First-principles data

Compound	Symmetry	Theory	Result	expt.
monoclinic lanthanum orthotantalate	P21/c, #14	DFT (r2SCAN)	5d orbital population per La atom (occupied states) 1.0; normalized first moment of the occupied La 5d projected density of states about the VBM -2.57 eV; 4f orbital population per La atom (occupied states) 0.2; normalized first moment of the occupied La 4f projected density of states about the VBM -1.34 eV; 5d orbital population per Ta atom (occupied states) 2.3; normalized first moment of the occupied Ta 5d projected density of states about the VBM -3.41 eV	-
rhombohedral AgCu(SO4)2	R-3, #148	r²SCAN+U	TC 40 K; magnetic transition temperature from mean-field theory (MFT) 82 K; Curie–Weiss θ 82 K; spin-wave bandwidth 32 meV	-
monoclinic rubidium zinc phosphate	P21, #4	DFT (r2SCAN)	shortest P–O bond length 1.53 Å; shortest Zn–O bond length 1.92 Å; shortest Rb–O bond length 2.83 Å	-
monoclinic Y3Au2Si4	C2/m, #12	DFT (r2SCAN)	Fermi-level density of states g(EF) in the presence of SOC 0.37 per eV per atom	-
rhombohedral LaPdAuIn	R3m, #160	DFT (r2SCAN)	bulk modulus K 79 GPa	-
monoclinic UH2I2Cl2	C2/m, #12	r²SCAN+rVV10	normalized first moment of the occupied I 5p projected density of states about the VBM -2.25 eV; 3p orbital population per Cl atom (occupied states) 5.2; normalized first moment of the occupied Cl 3p projected density of states about the VBM -3.05 eV	-
monoclinic Sr2PtSnO6	P21/c, #14	hybrid DFT (HSE06)	calculated Eg 2.23 eV	-
orthorhombic IrZn3	Pmmn, #59	DFT (r2SCAN)	shortest Zn–Zn distance 2.58 Å; shortest Ir–Zn bond length 2.61 Å	-
CeCuOS	P4/nmm	DFT (r2SCAN)	modulus of elasticity in shear 42.1 GPa; Young modulus 109 GPa; ν 0.29; crystal density 6.36 g cm⁻³; incompressibility K 87.0 GPa; Ranganathan–Ostoja-Starzewski anisotropy index 0.27	-
AgGa3Al3	P-1	DFT (r2SCAN)	mean Bader atomic volume of silver 20.3 Å3; mean Bader atomic volume of gallium 18.3 Å3; mean Bader atomic volume of aluminum 14.0 Å3	-
yellow-phase rubidium tin triiodide	Pnma, #62	hybrid DFT (HSE06)	calculated Eg 2.58 eV	-
monoclinic Li2Ag2ZnF6	C2/m, #12	DFT (r2SCAN)	⟨q_Bader⟩(Li) 0.92 e; ⟨q_Bader⟩(Ag) 0.75 e; ⟨q_Bader⟩(Zn) 1.49 e; ⟨q_Bader⟩(F) -0.81 e	-
triclinic ordered Cs0.5K0.5CoBr4	P-1, #2	r²SCAN+U+rVV10	splitting between the top valence band and the next same-spin band 0.01 eV	-
orthorhombic U3O6S2	Amm2, #38	r²SCAN+U	effective hole mass parallel to b 0.31 mₑ; mh* (∥ c) 0.66 mₑ; effective mass of holes in the a direction 4.1 mₑ	-
rhombohedral Rb2LiRh3F12	R-3m, #166	r²SCAN shifted to the HSE06 gap	n⊥c (λ = 589 nm) 1.74; nc(589 nm) 1.67	-
orthorhombic V4O9	Cmmm, #65	r²SCAN+U	conduction-band effective mass along c 0.40 mₑ; conduction-band effective mass along a 15 mₑ	-
tetragonal Rh4PtIn5	P4/mmm, #123	DFT (r2SCAN)	maximum ρλ over the transport axes 17.0 ×10⁻¹⁶ Ω m²	-
tetragonal Ba2Cu3AuSb4	P-4m2, #115	DFT (r2SCAN)	barium electric field gradient (Vzz) 1.42 ×10²¹ V/m²; electric field gradient asymmetry η at the barium nucleus 0.54; Ba quadrupolar coupling constant CQ (absolute value) 8.10 MHz; highest Ba NQR frequency 4.24 MHz	-
SnGeTe2	R3m	r²SCAN+rVV10	Pugh ratio (K/G) 1.75; speed of sound (longitudinal) 2.83 km/s; vt 1.61 km/s; average acoustic velocity 1.79 km/s; Debye temperature θD 169 K; minimum phonon thermal conductivity 0.34 W/(m·K)	-
tetragonal YAgAl3	I4mm, #107	DFT (r2SCAN)	absorptive part of the interband relative permittivity at 3 eV 22; absorptive part of the interband relative permittivity at 5 eV 6.0	-
monoclinic RbV2IO8	C2/m, #12	hybrid DFT (HSE06)	calculated Eg 2.54 eV	-
orthorhombic Sc3AsN	Cmcm, #63	DFT (r2SCAN)	arsenic electric field gradient (Vzz) -6.83 ×10²¹ V/m²; electric field gradient asymmetry η at the arsenic nucleus 0.07; As quadrupolar coupling constant CQ (absolute value) 51.3 MHz; highest As NQR frequency 25.7 MHz; nitrogen electric field gradient (Vzz) -1.39 ×10²¹ V/m²; electric field gradient asymmetry η at the nitrogen nucleus 0.52	-
bertrandite (Be4Si2O7(OH)2)	-	DFT (r2SCAN)	bandgap pressure coefficient αP 101 meV/GPa; calculated dE_g/d ln V -7.41 eV; calculated derivative of the smallest direct gap with respect to ln V -8.39 eV; incompressibility K 73.1 GPa	bulk modulus = 72 GPa (bertrandite, high-pressure X-ray diffraction)
monoclinic Ca2LaTaO6	C2/m, #12	r²SCAN + SOC	spin-orbit-induced spin splitting in the valence band 0.00 meV; coefficient α of the SOC-induced valence-band spin splitting 0.00 eV Å; conduction-band spin splitting 0.00 meV; spin-splitting strength α in the conduction band 0.00 eV Å	-
cubic LiNi2Si	Fm-3m, #225	DFT (r2SCAN)	absorptive part of the interband relative permittivity at 0.5 eV 13; absorptive part of the interband relative permittivity at 0.75 eV 6.5; absorptive part of the interband relative permittivity at 1 eV 7.2; absorptive part of the interband relative permittivity at 1.25 eV 8.7; absorptive part of the interband relative permittivity at 1.5 eV 9.0; absorptive part of the interband relative permittivity at 2 eV 9.3	-
monoclinic ordered YAgSe0.5S1.5	Cm, #8	DFT (r2SCAN)	4d orbital population per Ag atom (occupied states) 9.8; normalized first moment of the occupied Ag 4d projected density of states about the VBM -3.70 eV; 4d orbital population per Y atom (occupied states) 1.8; 4p orbital population per Se atom (occupied states) 4.8; normalized first moment of the occupied Se 4p projected density of states about the VBM -2.62 eV; 3p orbital population per S atom (occupied states) 4.8	-
orthorhombic MgHfZn6	Amm2, #38	DFT (r2SCAN)	Fermi-level density of states g(EF) in the presence of SOC 0.31 per eV per atom; E_coh (SOC) 2.22 eV atom⁻¹	-
MgPt3Cu2	Cmmm	DFT (r2SCAN)	Fermi-level density of states g(EF) in the presence of SOC 0.44 per eV per atom; E_coh (SOC) 4.56 eV atom⁻¹	-
monoclinic Rb2PuF7	C2/c, #15	DFT (r2SCAN)	magnetic moment at the Pu site 2.71 Bohr magnetons	-
trigonal CsTlNiBr6	P312, #149	r²SCAN+U+rVV10	normalized first moment of the occupied Ni 3d projected density of states about the VBM -3.22 eV; 4p orbital population per Br atom (occupied states) 5.4; normalized first moment of the occupied Br 4p projected density of states about the VBM -1.35 eV	-
Cu2AuAsSe4	I-42m	DFT (r2SCAN)	copper electric field gradient (Vzz) -1.54 ×10²¹ V/m²; electric field gradient asymmetry η at the copper nucleus 0.00; Cu quadrupolar coupling constant CQ (absolute value) 8.20 MHz; highest Cu NQR frequency 4.10 MHz; arsenic electric field gradient (Vzz) 0.37 ×10²¹ V/m²; electric field gradient asymmetry η at the arsenic nucleus 0.00	-
Li4MnCr3O8	C2/m	r²SCAN+U	calculated Eg 1.45 eV	-